Calculated properties

Task: estimate the MACE-MPA-0+D3(BJ) (machine-learned potential) result for Sn3Ge3N8 (space group Imm2).
Answer: elastic Debye temperature θ_D 552.6 K

Task: estimate the MACE-MPA-0 (machine-learned potential) result for Co2PtSi6 (space group Immm) (remark: without LO-TO splitting).
Answer: highest-frequency Γ mode without LO–TO splitting 371 1/cm

Task: estimate the DFT (PBE) result for HfSnO4 (space group Pmn21) (at 20 GPa).
Answer: a-axis length 3.168 Å, b 9.472 Å, c-axis lattice parameter 4.604 Å, density ρ 8.682 g/cm^3 and mean distance to the closest neighbouring atom 2.024 Å

Task: estimate the DFT (PBEsol) result for hafnium zirconium titanium nitride (HfZrTiN3) (space group C2/m) ((001) plane strained biaxially by -0.5%).
Answer: average DOS within approximately ±0.4 eV of the Fermi level 0.306 states/eV per atom, strain energy 0.918 meV per atom and avg. in-plane stress (+ = tension) -2.615 GPa

Q: What does DFT (PBE) give for LuOH (space group Fddd) (at 9 GPa) (remark: doubtful)?
A: The calculated E_gap is 1.97 eV.

Task: estimate the PET-OMAD-S (machine-learned potential) result for vanadium nitride (VN) (space group Fm-3m).
Answer: modulus of rigidity (Hill average) 153.4 GPa, Hill-averaged Young's modulus 397.1 GPa, elastic stiffness constant C11 627.3 GPa, elastic stiffness constant C12 168.5 GPa and elastic stiffness constant C44 116.6 GPa
Experiment gives VN (Fm-3m) a shear modulus of 142 GPa (NaCl type) and a Young's modulus of 357 GPa (NaCl type). Experiment gives VN (Fm-3m) a C11 of 533 GPa (film, line-focus acoustic microscopy) and a C12 of 135 GPa (film, line-focus acoustic microscopy). Experiment gives VN (cubic, Fm-3m) a C44 of 132 GPa (epitaxial single-crystal film on MgO(001), 2.6 um thick, SAW velocity directional variation).

Task: estimate the HSE06@PBE result for Y2GeSnO7 (space group Cm) (-2.25% equibiaxial strain in (010), other strain components zero).
Answer: calculated direct gap E_g,dir 5.246 eV

Q: What does r2SCAN meta-GGA give for LiC (space group F-43m)?
A: The calculated E_gap is 0.00 eV.

Task: estimate the PET-OMat-S (machine-learned potential) result for Co2PdNi3 (space group P3m1) (-4.5% biaxial strain in the (0001) plane).
Answer: volume per atom 10.9 A^3/atom

Q: What does DFT-LDA give for the La-Ir compound LaIr3 (space group R-3m)?
A: The volume per atom is 17.9 A^3/atom.

Q: What does SevenNet-l3i5 (machine-learned potential) give for zinc gallium indium oxide (Zn2GaIn3O8) (space group Cm)?
A: The modulus of rigidity (Hill average) is 50.38 GPa, the Hill-averaged Young's modulus is 135.4 GPa, the Hill-averaged Poisson ratio is 0.344, the polycrystalline P-wave velocity is 5.837 km/s, the aggregate shear-wave velocity V_S is 2.848 km/s and the elastic Debye temperature θ_D is 406.7 K.

Q: What does DFT (PBEsol) give for indium gold sulfide (InAuS3) (space group C2/c)?
A: The calculated direct gap E_g,dir is 0.595 eV.

Task: estimate the optB86b-vdW result for Si.
Answer: calculated E_gap 0.62 eV
Measurements on it find a band gap of 1.12 eV (adamantine, 300 K).

Q: What does DFT (PBEsol) give for platinum palladium silicide (PtPdSi2) (space group Pmn21)?
A: The distance from Pt to its farthest first-shell neighbor is 2.890 Å.

Q: What does DFT (PBEsol) give for In2Ga4ScAlSe12 (space group P1) (-1.5% biaxial strain in the (010) plane)?
A: The a-axis length is 7.670 Å, the b is 8.635 Å, the c-axis lattice parameter is 8.364 Å, the density ρ is 5.431 g/cm^3, the mean distance to the closest neighbouring atom is 2.492 Å and the min. Ga–1NN distance is 2.412 Å.

Task: estimate the DFT (PBE) result for cobalt nickel silicide (CoNi4Si10) (space group R-3m) (under 9 GPa pressure).
Answer: average DOS within approximately ±0.4 eV of the Fermi level 0.219 states/eV per atom

Q: What does HSE06@PBE give for Hg3Al2S6 (space group R3)?
A: The calculated E_gap is 2.04 eV.

Task: estimate the DFT (PBEsol) result for BaSO3 (space group P21/m).
Answer: calculated direct gap E_g,dir 4.311 eV

Q: What does r2SCAN meta-GGA give for calcium iron gallium oxide (Ca3FeGaO6) (space group R-3c)?
A: The largest local spin magnetic moment μ_spin is 4.040 μB.

Task: estimate the rev-vdW-DF2 result for CrGeTe3 (space group R-3) (keeping the CrSiTe3 lattice).
Answer: largest local spin magnetic moment μ_spin 2.992 μB
When unstrained CrGeTe3 (layered van der Waals crystal, ferromagnetic, R-3) is measured, the ordered moment is 3 μB (single crystal, for Cr, 10 K, magnetization).

Task: estimate the r2SCAN meta-GGA result for BiMn2NiO6 (space group Cmcm).
Answer: total magnetic moment per atom 0.50 μ_B/atom

Task: estimate the r²SCAN+rVV10 result for CdI2-type ZrSe2 (remark: doubtful: it includes the strain energy of another functional's geometry).
Answer: formation energy per atom -1.57 eV atom⁻¹

Task: estimate the rSCAN result for 2H-GeC (wurtzite starting geometry).
Answer: ΔE (vs. P63mc phase) 3.81 meV per atom

Q: What does DFT (PBEsol) give for yttrium scandium indium nitride (YSc2InN4) (space group I-4m2) (uniaxial ε_[110] = +1.6%, ε_⊥ = 0)?
A: The m_e* is 0.29 m₀.

Task: estimate the DFT (PBE) result for a 2D sheet of cadmium indium oxide (Cd2In2O5).
Answer: conduction band minimum below the vacuum level 6.73 eV

Task: estimate the DFT (PBEsol) result for zinc tin oxide (ZnSnO3) (space group C2/m) (remark: without LO-TO splitting).
Answer: highest-frequency Γ mode without LO–TO splitting 664 1/cm

Q: What does DFT (PBEsol) give for tantalum chromium vanadium nitride (TaCr3VN5) (space group Cm) (+2.4% uniaxial strain parallel to [010])?
A: The a-axis length is 11.53 Å, the b is 2.810 Å, the c-axis lattice parameter is 5.394 Å, the density ρ is 8.738 g/cm^3, the mean distance to the closest neighbouring atom is 2.003 Å and the min. Ta–1NN distance is 2.079 Å.

Task: estimate the MACE-MPA-0 (machine-learned potential) result for strontium lead zirconium oxide (SrPbZr2O6) (space group Pmm2).
Answer: volume per atom 15.1 A^3/atom

Q: What does WC give for the Na-Hg-Tl compound Na4HgTl3 (space group P-4m2) (remark: doubtful)?
A: The average DOS within approximately ±0.2 eV of the Fermi level is 0.261 states/eV per atom.

Q: What does PBE+D3(BJ) give for CsAgF3 perovskite ((001) plane strained biaxially by +4.5%)?
A: The average DOS within approximately ±0.2 eV of the Fermi level is 0.195 states/eV per atom.

Q: What does GFN1-xTB (tight binding) give for Mo4S5Se3 (space group P3m1) ((0001) plane strained biaxially by +1.2%) (remark: doubtful: it relaxed to a cell whose proportions differ from the given one's by over 8%)?
A: The strain energy is 2.889 meV per atom and the avg. in-plane stress (+ = tension) is 2.020 GPa.

Task: estimate the r2SCAN meta-GGA result for Ti4NbC2N3 (space group R3m).
Answer: average DOS within approximately ±0.2 eV of the Fermi level 0.377 states/eV per atom